First-principles data

- gamma-TiAl (space group P4/mmm), -2% uniaxial strain along [001]: r2SCAN+rVV10 density of states within about 0.2 eV of the Fermi level 0.804 states/eV per atom, mean Fermi velocity 4.062 10⁵ m/s, energy relative to the unstrained cell 2.725 meV/atom, uniaxial stress, positive in tension -2.484 GPa
- La2CuAgGe2 (space group P-6m2): PBEsol lowest optical phonon at the zone centre (negative if imaginary) -56.65 cm⁻¹
- Ag$_2$ScGe (space group P4/mmm): MS0 formation energy -0.3 eV per atom
- SrRhO6I (space group P312): SevenNet-l3i5 (machine-learned potential) (remark: without LO-TO splitting) highest zone-center phonon 613 cm⁻¹
- In7As2Bi5 (space group R3m): PET-MAD-S 1.6 (machine-learned potential) elastic constant C44 17.41 GPa, Poisson's ratio (Hill average) 0.291, longitudinal speed of sound in a polycrystal 3.112 km/s, transverse speed of sound in a polycrystal 1.689 km/s, elastic Debye temperature 170.9 K
- SrCaSn$_2$O$_6$ (space group Imm2): HISS theoretical smallest direct gap 4.771 eV
- Fr$_6$H$_2$BrCl$_3$ (space group Cm), +3% biaxial strain in (100), no Poisson relaxation: r²SCAN energy relative to the unstrained cell 5.100 meV/atom, mean in-plane stress, positive in tension 0.602 GPa
- ScAs$_3$Se$_6$ (space group R3m): LDA (remark: without LO-TO splitting) highest zone-center phonon 297 cm⁻¹
- BaSr$_2$CaO$_4$ (space group Cmmm), (001) biaxial strain, ε = -2.4%: PBEsol lowest optical phonon at the zone centre (negative if imaginary) 84.60 cm⁻¹, mean electronic relative permittivity 4.069, long-wavelength refractive index (mean over directions) 2.017
- InGa$_5$P$_5$Sb (space group P3m1): r2SCAN+SOC volume 22 Å³ per atom
- NbW$_4$Mo (space group C2/m): MACE-MPA-0 (machine-learned potential) volume 16 Å³ per atom
- Mg6ZnSe3Te4 (space group R3m): r²SCAN electron effective mass 0.19 electron masses
- CsPbCO$_3$F (space group P-6m2), +1.5% biaxial strain in (0001), no Poisson relaxation: PET-OMat-S (machine-learned potential) lowest optical phonon at the zone centre (negative if imaginary) -64.70 cm⁻¹
- Sr$_2$SnPbSi (space group Pm), (010) biaxial strain, ε = +2.4%: r²SCAN volume 32 Å³ per atom
- Zn$_2$SnS$_4$ (space group I-42m): LDA bulk modulus 47 GPa
- Sc$_2$N (space group I4$_1$/amd): r²SCAN density 3.602 g/cm³, mean distance to the nearest neighbour 2.234 Å, lattice constant a 4.455 Å, lattice constant c 9.656 Å, mean distance from the N site to its 6 nearest neighbours 2.234 Å
- BeCd4S5 (space group I-4m2): r²SCAN electron effective mass 0.20 electron masses
- wurtzite SiGe (space group P63mc): r²SCAN density 3.926 g/cm³, mean distance to the nearest neighbour 2.396 Å, mean distance from Si to its 4 nearest neighbours 2.401 Å, mean distance from Ge to its 4 nearest neighbours 2.401 Å
- Au$_3$Pd$_2$In (space group P-6m2): PBEsol phonon-limited resistivity at 300 K 7 μΩ cm
- KGaSnSeS$_3$ (space group P1): r²SCAN formation energy -0.9 eV per atom
- SO$_2$Cl$_2$ (space group Fdd2), P = 4 GPa: vdW-DF-cx volume 17 Å³ per atom
- CuAg$_2$O (space group C2/m): PBEsol+U (remark: doubtful: it includes the strain energy of another functional's geometry) energy of mixing from Ag3O and Cu3O in the P-31m structure 7.848 meV/atom
- In4NSbPAs (space group Cm): rSCAN theoretical band gap 0.0 eV
- In$_4$BNP$_4$ (space group R3m), at the lattice parameters of Ga$_4$BNP$_4$: HISS (remark: doubtful) theoretical smallest direct gap 0.537 eV
- BaPdZn$_2$Al (space group Imm2), P = 2 GPa: HSE12s density of states within about 0.2 eV of the Fermi level 0.464 states/eV per atom
- Ca$_2$Mg$_3$Cu (space group R-3m): PET-OMAD-S (machine-learned potential) lowest optical phonon at the zone centre (negative if imaginary) 53.98 cm⁻¹
- Cs$_2$AgAuTiS$_4$ (space group C222), P = 2 GPa: PBEsol static dielectric constant 9
- Na$_2$Al$_2$Po$_3$Te (space group Fmm2): LDA formation energy -0.5 eV per atom
- ilmenite NiTiO$_3$, -1.5% strain along the [0001] axis, no transverse cell relaxation: SevenNet-l3i5 (machine-learned potential) (remark: not the ground state; without LO-TO splitting) highest zone-center phonon 667 cm⁻¹; vs experiment: unstrained NiTiO3 (R-3): highest zone-centre phonon 705 cm⁻¹ (powder, Raman spectroscopy)
- zinc-blende InSb (space group F-43m), uniaxially strained by +1.2% along [001]: WC volume 35 Å³ per atom; vs experiment: unstrained InSb (F-43m): volume 34.12 Å³/atom (diffraction)
- Cs2ZrCl6 (space group P-3m1), +1.5% uniaxial strain along [1-100]: r²SCAN volume 32 Å³ per atom; vs experiment: unstrained Cs2ZrCl6 (Fm-3m): volume 31.50 Å³/atom (diffraction)
- LaPdGe2Si (space group I4mm), -2% biaxial strain in the (100) plane: LDA volume 18 Å³ per atom